DFT results

HSE12 gives rhombohedral BeMg₃TeS₃ in R3m an atomic volume of 22.6 Å³ per atom.

PET-OMat-S (machine-learned potential) predicts that hexagonal BaPdO₃ in P6₃mc (under uniaxial strain of -1.2% in the [11-20] direction) has an atomic volume of 15.7 Å³ per atom.

vdW-DF-C09 predicts that tetragonal ScSb₂ in I4/mcm has an atomic volume of 24.5 Å³ per atom.

HSE06+D3(BJ) gives monoclinic As₂Te₃ (arsenic tritelluride) in C2/m an atomic volume of 26.0 Å³ per atom.

DFT (r2SCAN) predicts that CaSn2 in P-3m1 (+1.5% uniaxial strain along [11-20]) has an atomic volume of 30.5 Å³ per atom.

LAK predicts that trigonal RuPt₂ in P-3m1 has an atomic volume of 15.4 Å³ per atom.

r²SCAN+rVV10 predicts that hexagonal HfSe in P-6m2 has an atomic volume of 19.1 Å³ per atom.

DFT (PBEsol) predicts that tetragonal ordered Sc₀.₇₅In₀.₂₅N in I4/mmm has an atomic volume of 11.6 Å³ per atom.

DFT (PBEsol) gives tetragonal MnSb₂ (manganese diantimonide) in I4/mcm an atomic volume of 19.7 Å³ per atom.

DFT (r2SCAN) predicts that CuIn2Sn2 in Fmm2 (remark: doubtful: it relaxed to a cell whose proportions differ from the given one's by over 8%) has an atomic volume of 23.5 Å³ per atom.

rigid-ion Morse (force field) gives tetragonal MgZn₂O₃ in I-4m2 (under 6 GPa) an atomic volume of 11.4 Å³ per atom.

rVV10 gives Nb2CdCl6 in C2/m an atomic volume of 22.3 Å³ per atom.

r²SCAN+SOC predicts that tetragonal VNb₂Mo₅ in I4/mmm has an atomic volume of 15.8 Å³ per atom.

hybrid DFT (HSE06) predicts that tetragonal Ti₂Ag in I4/mmm (under uniaxial strain of -1% in the [100] direction) has an atomic volume of 17.1 Å³ per atom.

DFT (PBEsol) predicts that CdSc4C2S in P-6m2 has an atomic volume of 16.6 Å³ per atom.

GFN1-xTB (tight binding) predicts that SnSi3 in P3m1 (at 1 GPa) has an atomic volume of 23.8 Å³ per atom.

DFT (PBEsol) predicts that tetragonal TiNbRu₆ in P4/mmm has an atomic volume of 14.0 Å³ per atom.

rVV10 gives IrSF in P3m1 an atomic volume of 15.8 Å³ per atom.

AM05 gives tetragonal Zr₂CuZn in P4/mmm an atomic volume of 17.3 Å³ per atom.

DFT (r2SCAN) gives Cd3Zn2Se2Te3 in R3m (+0.75% biaxial strain in the (0001) plane) an atomic volume of 30.2 Å³ per atom.

DFT (PBEsol) gives monoclinic Sc₄S₃O₅ in Cm an atomic volume of 15.9 Å³ per atom.

WC predicts that Ca2Cd2AsS2Cl in Imm2 has an atomic volume of 23.4 Å³ per atom.

HISS gives hexagonal SrPt₃Ga₂ in P6/mmm an atomic volume of 18.2 Å³ per atom.

vdW-DF predicts that rhombohedral Na₂LaTlI₆ in R3 (under 2 GPa) has an atomic volume of 41.1 Å³ per atom.

PET-OMAD-S (machine-learned potential) gives monoclinic Tl₂SnZn₂Te₄ in C2/m an atomic volume of 30.0 Å³ per atom.

DFT (PBEsol) gives orthorhombic ordered Cd₀.₄Hg₀.₆S₀.₆Se₀.₄ in Imm2 (biaxial ε_∥ = +1.2%, (001) plane) an atomic volume of 26.6 Å³ per atom.

AM05 gives tetragonal SrYSi in P4/nmm an atomic volume of 29.6 Å³ per atom.

DFT (r2SCAN) predicts that rhombohedral Ca₂Mg₃Ga in R-3m has an atomic volume of 25.7 Å³ per atom.

DFT (r2SCAN) gives monoclinic ordered Sn₀.₅Ge₀.₅S₀.₇₅Se₀.₂₅ in Cm (biaxial ε_∥ = -1%, (001) plane) (remark: doubtful: it relaxed to a cell whose proportions differ from the given one's by over 8%) an atomic volume of 24.0 Å³ per atom.

hybrid DFT (HSE06) predicts that SrAg5 in F-43m has an atomic volume of 21.6 Å³ per atom. Measurements on SrAg5 (P6/mmm) find a volume of 21.29 Å³/atom (diffraction).

DFT (r2SCAN) gives KYSeTe in R3m an atomic volume of 32.3 Å³ per atom.

DFT (r2SCAN) predicts that CaLaPt4 in F-43m has an atomic volume of 19.3 Å³ per atom.